First-principles data

At the DFT-r2SCAN level, rhombohedral Mn3PtS8 [No. 166] shows an effective mass of electrons of 0.53 m_e.
At the DFT-PBEsol level, a sheet of CoCl3 shows a CBM depth below vacuum of 5.3 eV.
According to HSE12s, tetragonal Hf2ZrCo3(1 1 0) surface [No. 123] (4.4 Å thick layer) has a computed electronic band gap of 0.0 eV.
According to DFT-r2SCAN, a Se_Te center (next to 1 Ac, 3 Na and 2 Sb) in monoclinic Na2AcSbTe4 [No. 10] (site fraction 1/16) has a substitution energy E_sub of -0.3 eV.
At the r2SCAN+rVV10 level, an Y_Zr center (next to 12 Cr, 3 Ta and 1 Zr) in monoclinic Zr3TaCr8 [No. 8] (site fraction 1/9) shows a substitution energy E_sub of 1.8 eV.
At the PET-OMAD-S (machine-learned potential) level, orthorhombic Mg2CdSe2Te [No. 36] shows a volume of 29 A^3/atom.
At the DFT (LDA) level, hexagonal CaY2Ag6(10-10) surface [No. 191] (7.0 Å thick layer) shows a density of states within about 0.2 eV of the Fermi energy of 0.558 states/eV per atom.
According to DFT-r2SCAN, the (110) surface of VCr8 [I4/mmm] (12.0 Å film) has a surface energy per unit area of 3.6 J/m2.
At the TASK level, trigonal Cd4HgZnSe6 [No. 156] shows a computed maximum gap around the Fermi energy of 1.262 eV and a computed occupied-unoccupied gap of 1.262 eV.
At the optB88-vdW level, Li substituting for Mg in Mg2Rh [I4/mcm] (1 in 16) shows a density of states within about 0.4 eV of the Fermi energy of 0.447 states/eV per atom.
At the PET-OMAD-S (machine-learned potential) level, triclinic Ga7N3Sb3As [No. 1] shows a bulk modulus of 85 GPa.
According to PBEsol+DMFT, tetragonal CoNi2AgAl4 [No. 123] has a maximum dynamically screened moment of a d shell in the paramagnetic state of 0.331 μB and an instantaneous d-shell moment (maximum over sites) of 1.313 μB.
At the MACE-MPA-0 (machine-learned potential) level, a neutral Si-on-Co antisite (next to 4 Co, 4 Ir and 5 Si) in IrCo3Si2 [Pmc21] (24-atom cell, from the pure elements) shows a defect formation energy of 0.4 eV.
At the DFT-HSE06 level, tetragonal V5WRu4 [No. 123] (remark: doubtful: it includes the strain energy of another functional's geometry) shows a formation enthalpy of -0.3 eV atom⁻¹.
At the DFT-r2SCAN level, monoclinic ZrTiN(0 1 0) surface [No. 12] (6.3 Å thick layer) shows a surface energy per unit area of 2.3 J/m2.
At the r2SCAN+D3(BJ)-ATM level, a neutral Vac_Sn center (site 2 of 2) in trigonal Ca9Sn3O2 [No. 164] (calculated in a cell of 28 atoms) shows a net magnetic moment of the simulation cell (spin only) of 2 μB and a largest atomic spin magnetic moment of 0.071 μB.
At the DFT-HSE06 level, monoclinic ordered AlP0.6As0.4(1 0 0) surface [No. 5] (13.2 Å thick layer) shows a computed electronic band gap of 0.9 eV.
According to HSE12s, tetragonal CdSn4Te5(1 1 0) surface [No. 79] (13.9 Å thick layer) has a computed lowest direct bandgap of 0.882 eV.
According to v2-sregTM, an As_Se center (next to 1 Mo and 2 Ti) in a sheet of TiMoSe4 (12.5% As doping) has a density of states within about 0.4 eV of the Fermi energy of 0.668 states/eV per atom.
At the DFT-HSE06 level, monoclinic Mn4FeNi5(1 0 0) surface [No. 12] (11.5 Å thick layer) shows a computed electronic band gap of 0.0 eV.
According to optB88-vdW, a neutral Vac_Ti center in trigonal Ti2TaB6 [No. 162] (vs. pure elements, 54 atoms/cell) (remark: doubtful: it includes the strain energy of another functional's geometry) has a defect formation energy of 3.3 eV.
At the DFT-PBEsol level, a Cl_Te center (site 1 of 3) in monoclinic Hg6SeTe5 [No. 3] (site fraction 1/10) shows a substitution energy E_sub of -0.3 eV.
At the DFT-PBEsol level, monoclinic Sn5GeSe6 [No. 12] shows a Hill-averaged shear modulus G_H of 31.26 GPa, a VRH-averaged elastic modulus E of 79.14 GPa, a ν (Hill average) of 0.266, a longitudinal wave speed c_L in a polycrystal of 3.983 km/s, a transverse wave speed c_T in a polycrystalline solid of 2.249 km/s and an elastic-constant Debye temperature T_D of 252.9 K.
At the DFT (LDA) level, zircon-type ZrSiO4 shows a volume of 11 A^3/atom. When ZrSiO4 (I41/amd) is measured, the volume is 10.90 Å³/atom (diffraction).
At the vdW-DF-cx level, a (111)-oriented film of Pd6Zn2B (thickness ≈ 9 Å, indices referred to the ordered cell, Ni substituted for the outermost Pd) (remark: doubtful) shows a density of states within about 0.2 eV of the Fermi energy of 0.763 states/eV per atom.
According to HISS, rhombohedral Zr2S3(11-20) surface [No. 148] (9.2 Å thick layer) has a density of states within about 0.2 eV of the Fermi energy of 0.242 states/eV per atom.
According to DFT-r2SCAN, monoclinic Na2Li2IrO4(0 0 1) surface [No. 12] (6.0 Å thick layer) has a magnetic moment of 0.1 μ_B/atom.
According to PET-OMat-S (machine-learned potential), hexagonal Ti2Cu3Si [No. 194] has an elastic tensor component C44 of 73.09 GPa, a ν (Hill average) of 0.266, a longitudinal wave speed c_L in a polycrystal of 6.086 km/s, a transverse wave speed c_T in a polycrystalline solid of 3.437 km/s and an elastic-constant Debye temperature T_D of 477.9 K.
According to DFT-HSE06, a C_O center in trigonal SrRu2O6 [No. 162] (5.56% C doping) (remark: doubtful: a hybrid seldom loses a moment, so this one has probably kept a false state from its start) has a computed maximum gap around the Fermi energy of 0.708 eV, a computed occupied-unoccupied gap of 0.708 eV, a net magnetic moment of the simulation cell (spin only) of 0.000 μB and a largest atomic spin magnetic moment of 2.051 μB. Experimentally, undoped SrRu2O6 (P-31m) has a band gap of 0.4 eV (single crystal, 10 K, Ru L3 RIXS).
According to r2SCAN+SOC, a neutral Vac_Zr center in rhombohedral Zr2AlN [No. 166] (vs. pure elements, 52 atoms/cell) (remark: doubtful) has a defect formation energy of 3.0 eV.
At the DSH level, a neutral Vac_O center in rhombohedral Pb2AlTaO6 [No. 148] (calculated in a cell of 40 atoms) (remark: doubtful) shows a computed maximum gap around the Fermi energy of 1.948 eV.
At the DFT-HSE06 level, the (0001) surface of hexagonal K3Bi [P63/mmc] (10.9 Å film) shows a computed electronic band gap of 0.7 eV.